1. ordered InP0.8Sb0.2 (space group #119), -3% biaxial strain parallel to (001), zero out-of-plane strain: GFN1-xTB (tight binding) (remark: without LO-TO splitting) highest phonon wavenumber at q = 0 (without LO–TO splitting) 384 1/cm
2. delafossite LaCuO2 (space group R-3m), +1.2% biaxial strain in the (0001) plane: PBEsol (remark: without LO-TO splitting) highest phonon wavenumber at q = 0 (without LO–TO splitting) 648 1/cm [experiment: unstrained LaCuO2 (3-layer polytype, R-3m): highest zone-centre phonon 652 cm⁻¹ (powder, Raman)]
3. HfMoSn2S8 (space group C2/m), -0.75% biaxial strain in the (010) plane: r²SCAN (remark: without LO-TO splitting) highest phonon wavenumber at q = 0 (without LO–TO splitting) 342 1/cm
4. ZrIn2Al (space group #139): PET-OMat-S (machine-learned potential) (remark: without LO-TO splitting) highest phonon wavenumber at q = 0 (without LO–TO splitting) 258 1/cm
5. Ag2GaAl2 (space group #164): PBEsol (remark: without LO-TO splitting) highest phonon wavenumber at q = 0 (without LO–TO splitting) 286 1/cm
6. Zr4GeSi (space group I422): HSE06 (remark: without LO-TO splitting) highest phonon wavenumber at q = 0 (without LO–TO splitting) 325 1/cm
7. BeO (space group F-43m): PBEsol (remark: without LO-TO splitting) highest phonon wavenumber at q = 0 (without LO–TO splitting) 724 1/cm [experiment: BeO (bromellite, P63mc): highest zone-centre phonon 1097 cm⁻¹ (Raman)]
8. Ti4Ag (space group #139): SevenNet-l3i5 (machine-learned potential) (remark: without LO-TO splitting) highest phonon wavenumber at q = 0 (without LO–TO splitting) 225 1/cm